Simulation summary

crystal  space group  theory  volume [Å³ per atom]  experiment
orthorhombic Pt$_{5}$NiGeSi$_{2}$  Amm2, #38  PBEsol  14  -
monoclinic La$_{3}$Sc$_{3}$As$_{2}$S  Cm, #8  HSE06  26  -
monoclinic K$_{2}$HgCl$_{4}$  C2/m, #12  PBEsol  29  K2HgCl4 (Pnma): volume = 30.60 Å³/atom (diffraction)
alpha-quartz GeO$_{2}$  -  r2SCAN  14  volume = 13.53 Å³/atom (diffraction)